First-principles data

When W$_{3}$C (Pnma, no. 62) ((010) biaxial strain, ε$_{∥}$ = -2.4%, ε$_{⊥}$ = 0) is calculated with r2SCAN, the near-Fermi-level density of states (DOS, window half-width ≈ 0.4 eV) is 0.379 states/eV per atom, the strain energy is 41.68 meV atom⁻¹ and the half-trace of the in-plane stress tensor (compression negative) is -22.32 GPa. When Mn$_{2}$GaAlSn$_{2}$ (P4mm, no. 99) (ferromagnetic) is calculated with LAK, the near-Fermi-level density of states (DOS, window half-width ≈ 0.4 eV) is 0.434 states/eV per atom, the spin polarization near E$_{F}$ is -31.32 % and the highest spin magnetic moment among all atomic sites is 3.393 Bohr magnetons. We ran PBEsol on MoGe$_{2}$ (Pnma, no. 62) (+3.6% [100] uniaxial strain, lateral dimensions fixed) and found that its near-Fermi-level density of states (DOS, window half-width ≈ 0.4 eV) is 0.173 states/eV per atom, its strain energy is 17.55 meV atom⁻¹ and its uniaxial stress (tension positive) is 9.804 GPa. When Ta3NbS8 (Pmm2) (-0.5% biaxial strain in the (010) plane) is calculated with PBE+D3(BJ) (remark: doubtful), the near-Fermi-level density of states (DOS, window half-width ≈ 0.4 eV) is 0.621 states/eV per atom. We ran PBE on Fe$_{2}$GaO$_{4}$ (Imma, no. 74) (remark: doubtful) and found that its near-Fermi-level density of states (DOS, window half-width ≈ 0.4 eV) is 0.523 states/eV per atom and its spin polarization near E$_{F}$ is 2.63 %. When Nb3TaO8 (C222) (+2% biaxial strain in the (100) plane, other dimensions held) is calculated with r2SCAN (remark: doubtful), the near-Fermi-level density of states (DOS, window half-width ≈ 0.4 eV) is 0.214 states/eV per atom and the strain energy is 9.493 meV atom⁻¹. When SnGe (Pm) is calculated with rSCAN, the near-Fermi-level density of states (DOS, window half-width ≈ 0.4 eV) is 0.056 states/eV per atom. When Y$_{3}$Sc$_{2}$InP$_{6}$ (P3m1, no. 156) is calculated with WC, the near-Fermi-level density of states (DOS, window half-width ≈ 0.4 eV) is 0.174 states/eV per atom. When pyrite CuS$_{2}$ (Pa-3 starting geometry) is calculated with LDA, the near-Fermi-level density of states (DOS, window half-width ≈ 0.4 eV) is 0.463 states/eV per atom. When Ba$_{3}$Zr$_{2}$S$_{4}$Te$_{3}$ (I4mm, no. 107) is calculated with r2SCAN, the near-Fermi-level density of states (DOS, window half-width ≈ 0.4 eV) is 0.138 states/eV per atom. When Ti$_{2}$Pt$_{2}$SSe$_{7}$ (P3m1, no. 156) (+5.4% [1$\bar{1}$00]/[11$\bar{2}$0] shear strain) is calculated with PBE+D3(BJ), the near-Fermi-level density of states (DOS, window half-width ≈ 0.4 eV) is 0.334 states/eV per atom, the strain energy is 8.577 meV atom⁻¹ and the shear stress is 2.506 GPa. When YNiPdAl$_{3}$ (P6$_{3}$/mmc, no. 194) is calculated with PBE, the near-Fermi-level density of states (DOS, window half-width ≈ 0.4 eV) is 0.463 states/eV per atom. When Ti$_{2}$InCN$_{2}$ (Cm, no. 8) (+2% axial strain in the [100] direction) is calculated with PBE (remark: doubtful: the average over energy may be far from the value at the Fermi level itself, and can even change the other way), the near-Fermi-level density of states (DOS, window half-width ≈ 0.4 eV) is 0.292 states/eV per atom. We ran r2SCAN on CoAs$_{2}$ (Pa$\bar{3}$, no. 205) and found that its near-Fermi-level density of states (DOS, window half-width ≈ 0.4 eV) is 0.793 states/eV per atom and its ΔE relative to P21/c is 211.1 meV atom⁻¹. When γ-Fe$_{2}$SiO$_{4}$ (constrained to the Co$_{2}$SiO$_{4}$ lattice) is calculated with LDA, the near-Fermi-level density of states (DOS, window half-width ≈ 0.4 eV) is 0.421 states/eV per atom, the spin polarization near E$_{F}$ is -95.17 % and the highest spin magnetic moment among all atomic sites is 3.534 Bohr magnetons. Measurements on unstrained Fe2SiO4 (Pnma) find an ordered moment of 4.4 μB (single crystal, for Fe, single-crystal neutron diffraction). We ran PBEsol on AgLiO (Pmmm, no. 47) (under 2.5 GPa pressure) and found that its near-Fermi-level density of states (DOS, window half-width ≈ 0.4 eV) is 0.128 states/eV per atom. When L12 ScPt$_{3}$ is calculated with PBE, the near-Fermi-level density of states (DOS, window half-width ≈ 0.4 eV) is 0.609 states/eV per atom. We ran PBE on FeAl$_{2}$O$_{4}$ (Fd$\bar{3}$m, no. 227) (+2% [110] uniaxial strain, lateral dimensions fixed) (remark: doubtful: the average over energy may be far from the value at the Fermi level itself, and can even change the other way) and found that its near-Fermi-level density of states (DOS, window half-width ≈ 0.4 eV) is 0.395 states/eV per atom. We ran TPSS on Nb$_{2}$MoRu$_{9}$ (P4/mmm, no. 123) (under 2 GPa pressure) and found that its near-Fermi-level density of states (DOS, window half-width ≈ 0.4 eV) is 1.020 states/eV per atom. When WGeSi (Cm, no. 8) (-4.5% axial strain in the [010] direction) is calculated with r2SCAN, the near-Fermi-level density of states (DOS, window half-width ≈ 0.4 eV) is 0.189 states/eV per atom, the strain energy is 35.14 meV atom⁻¹ and the uniaxial stress (tension positive) is -17.28 GPa. When HfZrN$_{2}$ (P$\bar{6}$m2, no. 187) (P$\bar{6}$m2 atomic arrangement with 25% mixed pairs) is calculated with r2SCAN, the near-Fermi-level density of states (DOS, window half-width ≈ 0.4 eV) is 0.242 states/eV per atom. We ran PBE+D3(BJ) on AlB5As6 (Amm2) (remark: doubtful) and found that its near-Fermi-level density of states (DOS, window half-width ≈ 0.4 eV) is 0.072 states/eV per atom. We ran WC on TaNbRu$_{2}$ (P4mm, no. 99) (under 2 GPa pressure) (remark: doubtful: the average over energy may be far from the value at the Fermi level itself, and can even change the other way) and found that its near-Fermi-level density of states (DOS, window half-width ≈ 0.4 eV) is 0.857 states/eV per atom. We ran r2SCAN on NiO (P4/nmm, no. 129) and found that its near-Fermi-level density of states (DOS, window half-width ≈ 0.4 eV) is 0.654 states/eV per atom. When CuSnO$_{3}$ (Pca2$_{1}$, no. 29) is calculated with PBEsol, the near-Fermi-level density of states (DOS, window half-width ≈ 0.4 eV) is 0.345 states/eV per atom. We ran PBE on Nb$_{3}$TaSi$_{8}$ (C222, no. 21) and found that its near-Fermi-level density of states (DOS, window half-width ≈ 0.4 eV) is 0.332 states/eV per atom. We ran r2SCAN on HfZrSi$_{2}$Se$_{8}$ (Pmm2, no. 25) (under 7.5 GPa pressure) and found that its near-Fermi-level density of states (DOS, window half-width ≈ 0.4 eV) is 0.226 states/eV per atom. We ran LDA on Fe7Pt8Ni (Cmmm) and found that its near-Fermi-level density of states (DOS, window half-width ≈ 0.4 eV) is 1.007 states/eV per atom, its spin polarization near E$_{F}$ is -24.11 % and its highest spin magnetic moment among all atomic sites is 2.816 Bohr magnetons. When LiYZn6P5 (I4mm) (at 1 GPa) is calculated with PBE+D3(BJ), the near-Fermi-level density of states (DOS, window half-width ≈ 0.4 eV) is 0.243 states/eV per atom. We ran PBEsol on TaNbP2 (P-6) and found that its near-Fermi-level density of states (DOS, window half-width ≈ 0.4 eV) is 0.393 states/eV per atom. When HfNb$_{2}$Mo$_{3}$N$_{6}$ (P3m1, no. 156) (+3% axial strain in the [1$\bar{1}$00] direction) is calculated with PBEsol, the near-Fermi-level density of states (DOS, window half-width ≈ 0.4 eV) is 0.389 states/eV per atom, the strain energy is 11.38 meV atom⁻¹ and the uniaxial stress (tension positive) is 11.96 GPa. We ran LDA on FeNi$_{2}$ (Cmmm, no. 65) and found that its near-Fermi-level density of states (DOS, window half-width ≈ 0.4 eV) is 0.954 states/eV per atom, its spin polarization near E$_{F}$ is -57.77 % and its highest spin magnetic moment among all atomic sites is 2.676 Bohr magnetons.